niobium metal (Nb); LAK; isotropic shear modulus: 23.9 GPa; isotropic Young's modulus: 68.4 GPa; isotropic Poisson's ratio: 0.429; elastic constant C11: 226 GPa; elastic constant C12: 128 GPa; elastic constant C13: 128 GPa; vs measured: shear modulus = 37 GPa, Young's modulus = 100 GPa (bcc, 293 K), Poisson's ratio = 0.397 (bcc), C11 = 247.4 GPa (bcc, single crystal, ultrasonic), C12 = 132 GPa (single crystal, 298 K)
A15 V₃Sn; r2SCAN; volume: 15.9 Å³/atom; vs measured: volume = 15.44 Å³/atom (diffraction)
LiGaSe2 (Pna21); PBE0; volume: 23.5 Å³/atom; vs measured: volume = 22.98 Å³/atom (diffraction)
rhenium monosilicide (ReSi) (P2₁3, No. 198); HSEsol; lattice constant a: 4.731 Å; vs measured: a = 4.775 Å (FeSi type)
Ni₂Mo₃O₈ (P6₃mc, No. 186); r2SCAN; formation energy: -1.83 eV/atom
SrMgSnSe₄ (Fdd2, No. 43), on the r2SCAN+rVV10 structure; HSE06 with spin-orbit coupling; computed band gap: 2.75 eV; vs measured: SrMgSnSe4 (orthorhombic): band gap = 1.8 eV
Rb3Sb2Br9 (P-3m1); r2SCANh; computed band gap: 2.51 eV; vs measured: optical gap = 2.48 eV
alpha-lanthanum(III) sulfide; vdW-DF3-opt2; longitudinal speed of sound: 4.97 km/s; transverse speed of sound: 2.70 km/s; Debye temperature: 308 K; vs measured: Debye temperature = 317 K (α)
indium(III) antimonide (InSb); PBEsol; lattice constant a: 6.519 Å; vs measured: a = 6.479 Å (zincblende)
tungsten oxide tetrafluoride (WOF₄) (P1̄, No. 2); r2SCAN; cohesive energy: 5.16 eV per atom
TiNiSb (F4̄3m, No. 216); HSEsol; volume: 16.8 Å³/atom; vs measured: volume = 16.87 Å³/atom (diffraction)
Ba2ZnSi2O7 (C2/c); B3LYP (remark: of the electrons alone, at long wavelengths); refractive index: 1.69; birefringence: 0.0214